Q: What does TPSS give for Ta substituting for Sc in Sc2IrAl [Fm-3m] (1 in 16)?
A: The density of states within about 0.4 eV of the Fermi level is 0.486 states/eV per atom.

Task: estimate the r²SCAN+rVV10 result for the (010) surface of MgZrNi2 [Amm2] (8.4 Å film).
Answer: work function 3.79 eV

Task: estimate the HSE06 result for delafossite AgAlO2 [R-3m].
Answer: calculated widest gap near the Fermi level 2.848 eV and calculated gap between filled and empty levels 2.848 eV
In experiments on AgAlO2 (R-3m), the optical gap is 3.6 eV (powder, diffuse reflectance).

Task: estimate the PBEsol result for the Zr3TiN4 (1 0 0) surface [I4/mmm] (slab thickness = 9.0 Å).
Answer: surface energy 1.58 J/m²

Q: What does r2SCAN give for the Vac_Ti× defect (site 2 of 3) in Ti3VO6 [Pm] (30-atom simulation cell, with respect to the elemental phases) (remark: doubtful: it includes the strain energy of another functional's geometry)?
A: The formation energy is 1.51 eV.

Q: What does PET-MAD-S 1.6 (machine-learned potential) give for ZrMo3Hf2Ta2C4N4 [C2/m]?
A: The bulk modulus is 259 GPa.

Task: estimate the PBEsol result for Ti2VCN2 [I4mm].
Answer: density of states within about 0.4 eV of the Fermi level 0.465 states/eV per atom

Task: estimate the HISS+SOC result for an ultrathin sheet of Hf2ZrS4Se2 [Cm] (number of layers: 1) (remark: doubtful).
Answer: mean electron effective mass 0.42 electron masses

Q: What does HSE06 give for the Sb_Sn× defect in Sc5Sn2Sb [I4/mcm] (32-atom host supercell)?
A: The density of states within about 0.4 eV of the Fermi level is 0.849 states/eV per atom.

Q: What does HISS give for Hf5Rh4Cu [P4/mmm]?
A: The density of states within about 0.2 eV of the Fermi level is 0.520 states/eV per atom.

Q: What does PBEsol give for the Mn_Nb defect in A15 niobium-germanium (1-in-24 replacement)?
A: The substitution energy is 0.22 eV.

Q: What does HSE06 give for the YMoN3 (0 1 0) surface [Ama2] (slab thickness = 14.4 Å)?
A: The electron affinity is 3.10 eV.

Task: estimate the MACE-MPA-0+D3(BJ) (machine-learned potential) result for As substituting for S (site 1 of 2) in Zn4S2SeTe [Pm] (under -2.4% of biaxial strain in the (001) plane ({10-10} on the underlying hexagonal axes), 1 in 8).
Answer: substitution energy 1.78 eV

Task: estimate the PBEsol result for the V_Rb× defect in Rb2ReFCl5 [I4mm] (36-atom host supercell).
Answer: net spin moment of the cell 11 μB and largest spin moment on one atom 1.376 μB

Q: What does PBEsol give for Pb2CdSeTe2 [Imm2]?
A: The volume is 29.5 Å³ per atom.

Task: estimate the PBEsol result for the NaBC (11-20) surface [P63/mmc] (slab thickness = 7.0 Å).
Answer: electron affinity 1.98 eV

Task: estimate the r2SCAN result for the V_Ge× defect (site 1 of 6) in SnGe [P3m1] (36-atom host supercell).
Answer: density of states within about 0.4 eV of the Fermi level 0.238 states/eV per atom

Task: estimate the LDA result for the copper indium sulfide (11-20) surface [R3m] (slab thickness = 9.7 Å).
Answer: electron affinity 4.83 eV
When CuInS2 (chalcopyrite, I-42d) is measured, the electron affinity is 4.04 eV.

Task: estimate the rVV10 result for the Cr_W defect (next to 6 Te) in W2Mo2STe7 [P3m1] (1-in-6 replacement).
Answer: substitution energy 0.04 eV

Q: What does r2SCAN give for the V_Pt× defect in Mo6PtAg [Pm-3] (32-atom host supercell)?
A: The density of states within about 0.4 eV of the Fermi level is 0.863 states/eV per atom.

Q: What does MVS give for NbSb13Te21 [R3]?
A: The largest spin moment on one atom is 1.470 μB.

Q: What does HSE06 give for the Pd_Cu defect in RbCuTe3 [C2/c] (1-in-6 replacement) (remark: doubtful: it includes the strain energy of another functional's geometry)?
A: The substitution energy is -0.69 eV.

Task: estimate the SOGGA result for the La3GeS2 (11-20) surface [P-3m1] (slab thickness = 8.5 Å).
Answer: work function 2.88 eV

Task: estimate the r²SCAN+rVV10 result for Cs2AuMnBr6 [I4/mmm].
Answer: largest spin moment on one atom 4.011 μB